DFT results

1. Li3CdGeP3(010) (Cc, #9): r2SCAN surface energy γ 0.63 J/m2
2. LiSbP2O7 (C2, #5): r2SCAN magnetic moment per atom 0.00 μ_B/atom
3. SrRhAl4Ge2 (P4/mmm): r2SCAN E_f -0.62 eV per atom
4. CsSn3Sb3 (Pnma, #62): HSE06 E_f -0.22 eV per atom
5. MgCo2O4 (P4122), temperature: 300: Boltzmann equation in r2SCAN (remark: without scattering by spins) r2SCAN BTE lattice thermal conductivity at room temperature, averaged over x, y and z 31.08 W m⁻¹ K⁻¹, worst-direction phonon thermal conductivity kph at room temperature (Boltzmann transport, r2SCAN) 30.24 W m⁻¹ K⁻¹, lattice thermal conductivity anisotropy ratio κ_max/κ_min at room temperature (BTE, r2SCAN) 1.08
6. alpha-GeTe, start: r²SCAN, carriers: holes: G₀W₀@r2SCAN minimum directional hole effective mass (G₀W₀) 0.19 m0, hole mass mh at the G_0W_0 level (max. over directions) 0.25 m0, assured hole density-of-states effective mass (G0W0) 0.81 m0, p-type Fermi surface complexity factor Nv*K* from G0W0 8.0, assured G₀W₀ valence-band complexity factor 8.0
7. PbMg(TeO3)2 (P2_12_12_1, #19): r2SCAN average volume per atom 16.4 Å³ per atom
8. Al6As4O15 (P-1, #2): HSEsol calculated Eg 5.21 eV
9. ordered GeTe0.75S0.25 (R-3m, #166), temperature: 300: r2SCAN+rVV10 c-axis lattice thermal conductivity at room temperature from the Boltzmann transport equation with r2SCAN 0.59 W m⁻¹ K⁻¹
10. LiSrPO4 (P6_3, #173): r2SCAN (remark: without LO-TO splitting) highest-frequency Γ mode without LO–TO splitting 1101 cm-1
11. BiSiSe3 (R-3, #148): HSE06 calculated direct band gap 1.30 eV
12. LiTi2CO2(01-13) (P-3m1, #164): r2SCAN WF 2.90 eV
13. NbB12(110) (Fm-3m, #225), another cut: r2SCAN surface energy γ 2.50 J/m2
14. stannite Cu2HgSiTe4 (I-42m, #121): HSEsol E_f -0.23 eV per atom
15. La4Al2O9(11-1) (P2_1/c, #14): r2SCAN ionization energy 4.85 eV
16. HgMn2S3 (P3m1): r2SCAN E_f -0.80 eV per atom
17. NaLaHg2Ti4O12 (Imm2, #44): r2SCANh E_f -2.75 eV per atom
18. LiCaN4 (P4/mmm, #123): r2SCAN magnetic moment per atom 0.00 μ_B/atom
19. Be2Si5N8 (P2_1/m, #11): r2SCAN magnetic moment per atom 0.00 μ_B/atom
20. Cu(331): r2SCAN surface energy γ 1.80 J/m2; vs experimental value: Cu (Fm-3m): mean surface energy = 1.72 J/m² (polycrystal)
21. Na2AgSb2 (C2/m, #12): r2SCAN+rVV10 calculated Eg 0.00 eV
22. ordered MgSe0.5S0.5 (R3m, #160), temperature: 300: r2SCAN max. principal κL (300 K, BTE, r2SCAN) 22.72 W m⁻¹ K⁻¹, average lattice thermal conductivity κL at room temperature without isotope scattering (Boltzmann transport equation, r2SCAN) 21.72 W m⁻¹ K⁻¹, proportion of heat-carrying phonon scattering due to four-phonon interactions in an r2SCAN BTE calculation at room temperature 10.5 %, Λ at κ_cum/κL = 0.5 (r2SCAN phonon BTE, 300 K) 79.3 nm, a-axis lattice thermal conductivity at room temperature (r2SCAN, phonon BTE) 22.72 W m⁻¹ K⁻¹, phonon thermal conductivity along b at room temperature from r²SCAN Boltzmann transport calculations 22.72 W m⁻¹ K⁻¹
23. BeCdGe2As4 (I-4): HSE06 calculated direct band gap 1.10 eV, mass density 5.24 g cm⁻³, energy relative to the most stable decomposition products 41 meV/atom
24. Na2CuTiO4 (C2/m, #12): r2SCAN+U calculated direct band gap 2.20 eV
25. Sr2Ti5O12 (Amm2, #38): r2SCAN ε∞ 5.50, lowest optical phonon frequency ω_opt(Γ) 32 cm-1, frequency of the highest optical mode at the Γ point (LO–TO splitting included) 853 cm-1, lowest polar phonon frequency 90 cm-1, static birefringence 3.83
26. ZrW2O8 (C2/c): HSE06 calculated Eg 4.58 eV; vs experimental value: ZrW2O8 (P213): band gap = 4.0 eV
27. BiCuO2 (P2_1/m, #11): r2SCAN+U E_f -1.05 eV per atom
28. HgAsP (P41212), temperature: 600, bands: hse06, carriers: electrons, doping: 19: AMSET without the carriers' screening of phonons (r2SCAN's bands fitted to HSE06's, with spin-orbit coupling) AMSET thermopower at n = 10¹⁹ cm⁻³ and T = 600 K -220 μV/K
29. Hf7Ni3 (P63mc): r2SCAN E_f -0.28 eV per atom
30. ZnTi3N2 (P6_3/mmc, #194): r2SCAN ρ(300 K) for 8 nm × 8 nm wire (r2SCAN, SOC-corrected where applicable) 75.6 μΩ cm, Drude relaxation time at room temperature (r2SCAN, with any spin-orbit correction) 14.6 fs, phonon contribution to the resistivity at 77 K from Ziman's formula with the r2SCAN functional and any spin-orbit coupling (SOC) correction 5.59 μΩ cm, Drude plasma energy at the r2SCAN level, with any correction for the spin-orbit interaction 2.59 eV, temperature coefficient of the phonon-limited resistivity at room temperature (r2SCAN, with any spin-orbit correction) 0.418 % per K, maximum-to-minimum directional resistivity ratio 1.16
31. Lu6SeS4 (C2/m, #12): r2SCAN avg. imaginary dielectric constant from band-to-band transitions (800–2500 nm) 34.2, volume-normalized absorption cross-section of a small spherical particle in water, averaged over λ = 700–1350 nm 5.8 μm² per μm³, volume-normalized absorption cross-section of a small spherical particle in water, averaged over λ = 400–700 nm 35.7 μm² per μm³
32. TiTa2O4N2(110) (P4_2/mnm, #136): r2SCAN surface energy γ 0.78 J/m2